First-principles data

Compound & Symmetry & System & Theory & Remark & Result & observed \\
\hline
HfPtO4 & I41md & - & TM & - & theoretical direct gap Eg,dir 1.248 eV & - \\
C28H12F4N4O2S2 & P-1 & under 4 GPa pressure & PET-MAD-S 1.6+D3(BJ) (machine-learned potential) & without LO-TO splitting & ω_max(Γ) 3235 cm^-1 & - \\
Au2Ag6Bi intermetallic & Immm & - & PBEsol & doubtful & density of states N(E) averaged over approximately EF ± 0.2 eV 0.251 states/eV per atom & - \\
F & R-3m & under 8 GPa pressure & vdW-DF2 & - & theoretical band gap 1.15 eV & - \\
ordered Ta0.5Nb0.5W3 & P4/mmm & +3% biaxial strain parallel to (001), zero out-of-plane strain & PET-MAD-S 1.6 (machine-learned potential) & - & elastic strain energy 41.99 meV/atom; average in-plane stress (tensile positive) 12.95 GPa & - \\
V2Fe intermetallic & I4/mmm & same cell size and shape as V2Ru & r2SCAN & doubtful & net magnetization 0.09 Bohr magnetons per atom & - \\
Ba2Sc2O5 & C2/m & - & HSE06 & - & theoretical band gap 5.19 eV & - \\
CoPtCuAl5 intermetallic & P4mm & - & PBEsol & - & net magnetization 0.02 Bohr magnetons per atom & - \\
calcium rhodium cobalt phosphide (CaRhCoP2) & I-4m2 & biaxially strained by +0.75% in the (100) plane & PBEsol+DMFT & - & largest screened d-shell local moment in the paramagnetic phase 0.389 μ_B; largest instantaneous d-shell magnetic moment 1.412 μ_B; quasi-particle mass in units of the bare band mass 1.492 & - \\
HfMnCoRh intermetallic & F-43m & -0.5% axial strain in the [001] direction & rMS-RPBEl & - & theoretical band gap 0.00 eV & - \\
AgAlSTe & I212121 & - & PET-OMat-S (machine-learned potential) & without LO-TO splitting & ω_max(Γ) 394 cm^-1 & - \\
Sc2Au4Cd3 intermetallic & P-3m1 & - & LDA & doubtful: it includes the strain energy of another functional's geometry & E_f -0.54 eV/atom & - \\
CaMgPb2P4 & I-4 & - & HSE06 & - & theoretical band gap 1.16 eV & - \\
Sb2Te3 & R-3c & - & r2SCAN & - & V/N 36.3 Å³/atom & Sb2Te3 (R-3m): volume 31.24 Å³/atom (diffraction) \\
ordered Rb1.5K0.5ZnPb & Pm & - & WC & - & V/N 37.7 Å³/atom & - \\
Ni3GeTe2 & P63/mmc & - & rev-vdW-DF2 & - & density of states N(E) averaged over approximately EF ± 0.4 eV 0.595 states/eV per atom & - \\
ordered Hf0.5Ti0.5Te2 & C2/m & - & r2SCAN+D3(BJ) & - & E_f -0.90 eV/atom & - \\
Cs2KCrBrCl5 & I4mm & - & DD-r2SCANH & - & highest spin magnetic moment among all atomic sites 3.021 μ_B & - \\
Mg3S2Se & Cm & - & HSE06 & - & calculated density 2.512 g/cm3; avg. NN distance rNN 2.467 Å; lattice parameter along the a axis 7.042 Å; b lattice parameter 12.20 Å; unit-cell parameter c 7.046 Å; cell angle beta (conventional cell) 109.4 degrees & - \\
wurtzite ZnS & - & biaxially strained by +3% in the (11-20) plane & Stillinger-Weber (force field) & without LO-TO splitting & ω_max(Γ) 460 cm^-1 & unstrained ZnS (F-43m): highest zone-centre phonon 276.9 cm⁻¹ (inelastic neutron scattering at room temperature) \\
IrSn4 & Ccce & -2.4% biaxial strain in the (010) plane & PBEsol & - & elastic strain energy 14.45 meV/atom; average in-plane stress (tensile positive) -4.365 GPa & - \\
TaCu8 & I4/mmm & - & PBEsol & - & calculated density 10.44 g/cm3; avg. NN distance rNN 2.531 Å; lattice parameter along the a axis 7.853 Å; unit-cell parameter c 3.557 Å; mean Cu-site bond distance (CN = 12) 2.581 Å & - \\
anti-Ruddlesden–Popper Ca4Bi2O & - & - & r2SCAN & - & V/N 26.6 Å³/atom & - \\
barium titanium ruthenium oxide (Ba2TiRuO6) & P4/mmm & - & LDA+U & - & theoretical band gap 0.00 eV & - \\
TiPtNiHg & I-4m2 & - & r2SCAN & - & density of states N(E) averaged over approximately EF ± 0.2 eV 0.827 states/eV per atom; mean magnitude of the group velocity on the Fermi surface 1.493 10⁵ m/s & - \\
CoIn2SiO6 & R3 & - & PBEsol+DMFT & - & largest screened d-shell local moment in the paramagnetic phase 2.875 μ_B; largest instantaneous d-shell magnetic moment 2.898 μ_B & - \\
Co3Ni intermetallic & Pmmn & - & HSE06 & - & theoretical band gap 0.00 eV & - \\
zirconium selenide (ZrSe3) & P21/m & - & GFN1-xTB (tight binding) & doubtful: it relaxed to a cell whose proportions differ from the given one's by over 8% & theoretical band gap 0.05 eV & optical gap 1.1 eV (for indirect transitions, at room temperature, from a Tauc plot of absorption, on a single crystal) \\
yttrium scandium aluminum oxide (Y2ScAlO6) & R-3 & uniaxially strained by +1.6% along [0001], zero transverse strain & SevenNet-l3i5 (machine-learned potential) & - & elastic strain energy 2.044 meV/atom; uniaxial tensile stress (negative in compression) 3.459 GPa & - \\
AuS2TaO7 & Cmcm & - & r2SCAN+D3(BJ) & - & CBM effective mass 0.84 m_0 & - \\
TaCo & P4/mmm & - & HSE12s & - & theoretical band gap 0.00 eV & - \\
La5Sn4 & C2/m & - & PBEsol & - & theoretical band gap 0.00 eV & - \\